First-principles data

the study of a defect (r2SCAN, against HSE06's band edges) predicts that a Cr_Si center in Cu2ZnSiTe2Se2 in C2 has a mid-gap defect formation energy in the most favourable chemical-potential limit of 0.91 eV.
r²SCAN predicts that CaNi6Ge4 in P-6m2 has an atomic volume of 13.5 Å3/atom.
r²SCAN gives BaCu3Sb2 in C2/m a mass per unit volume of 7.06 g/cm³, an E_compound − E_competing phases of 44 meV atom⁻¹, a cohesive energy of 3.55 eV/atom and a total DOS at the Fermi energy of 0.27 per eV per atom.
HSE predicts that SrIn2S4 (strontium indium sulfide) in Pnma has a calculated Eg (direct) of 2.53 eV.
r2SCAN+rVV10 gives ordered Cd0.5Zn0.5Te in I-42d a modulus of rigidity of 19 GPa and a Young's modulus (Y) of 49 GPa.
r²SCAN predicts that CoCu in R-3m has a highest magnetic moment on any atom of 1.94 μ_B, a volume magnetization μ0M of 0.93 T, an absolute DOS spin polarization at EF of 46 % and a ferromagnetic stabilization energy relative to the lowest competing magnetic order of 42 meV per magnetic atom.
r²SCAN predicts that a (110) slab of Ba3Cu4Sb4 in Immm has a WF of 3.36 eV.
r²SCAN predicts that ordered Mg0.5Cd0.25Zn0.25S in I-42m has a formation energy from the elements of -1.26 eV/atom.
r2SCAN+rVV10 predicts that K2MgMo2O8·2H2O in P-1 has an atomic volume of 12.8 Å3/atom.
r²SCAN gives a (20-21) slab of Hf3GeN2 in P63/mmc a surface energy per unit area of 1.75 J m-2.
r2SCAN+rVV10 predicts that C4O2S4 in P21/c has an atomic volume of 16.4 Å3/atom. In experiments on it, the volume is 17.27 Å³/atom (293 K, diffraction).
a fit to the RPA's screening (on r2SCAN's bands) gives ordered AgIn0.5Ga0.5Se2 in I-4 a screening parameter of 1.19 Å⁻¹.
r2SCAN+D4 predicts that Yb2Te5O13 in P-1 has an atomic volume of 14.9 Å3/atom. Experimentally, it has a volume of 15.00 Å³/atom (diffraction).
r²SCAN predicts that the (041) surface of Ti2Zn5Ge in Pbam has a surface energy per unit area of 1.64 J m-2.
r²SCAN gives the (010) surface of BaWO4 in P21/c a surface energy per unit area of 0.57 J m-2.
r²SCAN predicts that SrCu2Sb2 in P4/nmm has an elongation of the crystal's equilibrium form of 1.08, a flatness of the Wulff construction of 1, an area-averaged γ of the equilibrium crystal shape (ECS) of 0.59 J m-2, a ΔEf (5 nm particle) of -0.397 eV/atom, a sphericity of the Wulff shape of 0.94 and an area fraction of {001} facets in the Wulff shape of 0.9 %.